Simulation summary

ordered Mg$_{0.5}$Zn$_{0.5}$O (R-3m, rhombohedral) by AM05 → calculated largest E$_{g}$ near the Fermi energy 2.398 eV, calculated HOMO-LUMO gap 2.398 eV [expt.: Mg0.5Zn0.5O (alloy, P63mc): band gap 4.5 eV (film)]
ordered Sn$_{0.25}$Ge$_{0.75}$O$_{2}$ (C222, orthorhombic) by PBEsol → largest normal-mode wavenumber at the simulation cell's Brillouin-zone center 806.8 cm^-1, alloy formation enthalpy from the I41/amd parent compounds SnO$_{2}$ and GeO$_{2}$ 34.34 meV/atom
cristobalite SiO$_{2}$ (P4$_{1}$2$_{1}$2, tetragonal), Si-site Bi (Bi$_{\mathrm{Si}}$), 1 in 8 by PBEsol (remark: doubtful) → relative variation of the volume per atom 7.789 %
Mo$_{3}$InTe$_{3}$ (P6$_{3}$/m, hexagonal) by PET-OMAD-S (machine-learned potential) → atomic volume 25 Å^3/atom
ordered Cd$_{0.2}$Hg$_{0.8}$Se$_{0.8}$Te$_{0.2}$ (Imm2, orthorhombic), (010) face, 9.0 Å film by PBE → CBM depth below vacuum 4.7 eV
B$_{3}$As$_{2}$Sb (Imm2, orthorhombic) by mBJ (remark: doubtful: the k-points may have missed a band edge, or a crossing of bands) → calculated largest E$_{g}$ near the Fermi energy 1.355 eV, calculated HOMO-LUMO gap 1.355 eV
Cu$_{3}$Al (P2$_{1}$/m, monoclinic), neutral Cu vacancy defect (v$_{\mathrm{Cu}}$) (next to 5 Al and 7 Cu), 32-atom cell by r2SCAN → near-Fermi-level density of states (DOS, window half-width ≈ 0.4 eV) 0.276 states/eV per atom
zinc blende Si$_{0.5}$Ge$_{0.5}$ (F-43m, cubic), neutral Ge vacancy defect (v$_{\mathrm{Ge}}$), 32-atom cell by r2SCAN → average outward movement of the atoms coordinating the defect site -0.150 Å, largest displacement of a host atom 0.150 Å
Ge$_{11}$Si$_{4}$C (Pm, monoclinic), neutral Si vacancy defect (v$_{\mathrm{Si}}$) (site 1 of 4), 32-atom cell, from the pure elements by PBEsol (remark: doubtful: it includes the strain energy of another functional's geometry) → formation enthalpy 1.9 eV
YTaBr5Cl3 (P1) by PBE+D3(BJ) → atomic volume 31 Å^3/atom
Ru3IrO8 (P2/m) by PET-OMat-S (machine-learned potential) → atomic volume 11 Å^3/atom
PtNi$_{7}$ (C2/m, monoclinic), Ni-site Pd (Pd$_{\mathrm{Ni}}$) (site 4 of 4), 3.57% Pd by PBEsol → near-Fermi-level density of states (DOS, window half-width ≈ 0.4 eV) 1.492 states/eV per atom, degree of spin polarisation around E$_{F}$ -59.85 %, net magnetic moment of the simulation cell (spin only) 19.27 Bohr magnetons, maximum local spin moment 0.752 Bohr magnetons